Calculated properties

Mo2P2O11 (Cm) by r2SCAN+U → calculated E_gap 1.70 eV
K4Hf2O2F10 (No. 12) by r2SCAN0 → calculated E_gap 7.67 eV
Al2BeMgSrN4 (No. 10) by HSE06 → calculated E_gap 3.85 eV
Al4Ge2SiBS4 (P3m1) by r2SCAN → calculated E_gap 0.00 eV
AlN (No. 220) by HSE06 → calculated E_gap 3.96 eV [experiment: AlN (wurtzite, P63mc): band gap 6.2 eV (300 K, direct)]
BeNH (P-3m1) by HSE06 → calculated E_gap 4.56 eV
Be2Hf3Ge2 (No. 71) by r2SCAN → calculated E_gap 0.00 eV
Zn2SiF6 (No. 205) by HSE06 → calculated E_gap 5.47 eV
Fe2CoTe3 (No. 44) by r2SCAN → calculated E_gap 0.48 eV
Hf8O15 (No. 44) by HSE06 → calculated E_gap 2.34 eV
TbVO4 (I41/amd) by r2SCAN (remark: 4f levels left out) → calculated E_gap 3.34 eV
CdCa3O4 (No. 166) by DD-r2SCANH with spin-orbit coupling → calculated E_gap 5.29 eV
Sn2PbO6 (No. 60) by HSE06 → calculated E_gap 1.85 eV
Be2ZnO3 (No. 36) by HSE06 → calculated E_gap 5.77 eV
Zn2YPr2Ca (No. 123) by r2SCAN (remark: 4f levels left out) → calculated E_gap 0.00 eV
Ge2As3P (Cm) by HSE06 → calculated E_gap 1.66 eV
Sn12Ga3K3Ge8 (No. 223) by HSE06 → calculated E_gap 1.33 eV
CdF2 (No. 136) by HSE06 → calculated E_gap 4.97 eV [experiment: CdF2 (Fm-3m): band gap 7.8 eV (an indirect gap, at an unstated temperature)]
Ta4GeC3 (No. 194) by HSE06 → calculated E_gap 0.00 eV
bismuthinite (Bi2S3) (No. 62) by r2SCAN+rVV10 → calculated E_gap 1.59 eV [experiment: band gap 1.3 eV (direct)]
Sn2Bi2O7 (No. 122) by SCAN → calculated E_gap 2.91 eV [experiment: Sn2Bi2O7 (phase not stated): optical gap 2.79 eV (powder, direct-transition Tauc plot, UV-vis diffuse reflectance)]
Sc2Si2O7 (No. 14) by HSE06 → calculated E_gap 6.64 eV
PbAl6P6Te2S24 (P1) by HSE06 → calculated E_gap 1.38 eV
HfZnN2 (No. 156) by HSE06 → calculated E_gap 3.37 eV
Y4Al2O (I4/mmm) by r2SCAN → calculated E_gap 0.00 eV
LiGeTaO5 (P21/c) by r2SCAN+rVV10 → calculated E_gap 4.52 eV
Nb5Ta2Hf (No. 123) by r2SCAN → calculated E_gap 0.00 eV
CaAs2O6 (Pnma) by r2SCAN → calculated E_gap 2.38 eV
Li5C18As (No. 187) by r2SCAN → calculated E_gap 0.00 eV
Zn4HgTe5 (No. 4) by HSE06 → calculated E_gap 1.80 eV
Si2Te3 (No. 146) by HSE06 → calculated E_gap 2.50 eV [experiment: Si2Te3 (hexagonal, P-31c): band gap 1.89 eV]
TiBi8F6 (No. 90) by r2SCAN → calculated E_gap 1.00 eV